- Sc5Si3 (P6_3/mcm): MACE-MPA-0 (a learned potential that was trained on PBE), at its own relaxed structure and not DFT's ΔEf -0.77 eV atom⁻¹ [experimental value: formation enthalpy = -719.1 kJ/mol, or -0.9316 eV/atom (solute-solvent drop calorimetry at 1473 K)]
- FeB-type titanium monosilicide (Pnma): RPBE ΔEf -0.74 eV atom⁻¹ [experimental value: formation enthalpy = -39.2 kcal/mol (orthorhombic)]
- alpha-cobalt orthosilicate: optB86b-vdW ΔEf -1.62 eV atom⁻¹ [experimental value: formation enthalpy = -1412 kJ/mol, or -2.0906 eV/atom (olivine, 298.15 K)]
- Na3WO4Cl (P4/nmm): PBE0 ΔEf -2.13 eV atom⁻¹